First-principles data

Within HSEsol, Sb substituting for Sn (site 1 of 2) in Zr2Sn2S7Se (space group P3m1) (25% Sb) (remark: doubtful: the moment doesn't fit the electron count, so bands are partly filled on this k-mesh) is found to have a calculated E_LUMO − E_HOMO of 0.000 eV, a total magnetization of the cell of 0.625 μB and a highest spin moment of any atom of 0.153 μB.

silicon dioxide (space group #20) was studied in non-SCC DFTB (tight binding), where its mean atomic volume equals 13.9 Å³ per atom. Experiment gives SiO2 (C2221) a volume of 15.08 Å³/atom (diffraction).

Within PBE+D3(BJ), neutral antisite gallium on the indium sublattice (Ga_In) in InGaN2 (space group #115) (32-atom supercell) is found to have a calculated maximum gap around the Fermi energy of 0.269 eV and a calculated E_LUMO − E_HOMO of 0.269 eV. In experiments on In0.5Ga0.5N (alloy, wurtzite, P63mc), the band gap is 1.75 eV (film, 295 K, optical absorption).

Within DFT (PBE), FeCoPtNi (space group #99) is found to have a net magnetization of 1.39 μ_B/atom. In experiments on FeCoPtNi (alloy, Fm-3m), the saturation moment per atom is 1.452 μB (50 K, isothermal magnetization).

A (0001) slab of ilmenite cadmium metastannate (space group #148) (15.0 Å slab) was studied in DFT (PBEsol), where its ionization potential equals 6.41 eV.

A (010) slab of cadmium tetraphosphide (space group #14) (5.1 Å slab) was studied in revPBE+D3(BJ) (remark: doubtful: it includes the strain energy of another functional's geometry), where its surface energy γ equals 1.28 J m-2.

An iridium dopant on a ruthenium site (Ir_Ru) in TaRuSb (space group #216) (1 out of 8) was studied in PET-OMat-S (machine-learned potential), where its substitution energy equals -0.42 eV.

A neutral copper monovacancy (V_Cu) (16-fold site) in ZrCu5 (space group #216) (zirconium-rich, 24 atoms/cell) was studied in DFT (PBEsol), where its energy of formation equals 1.76 eV.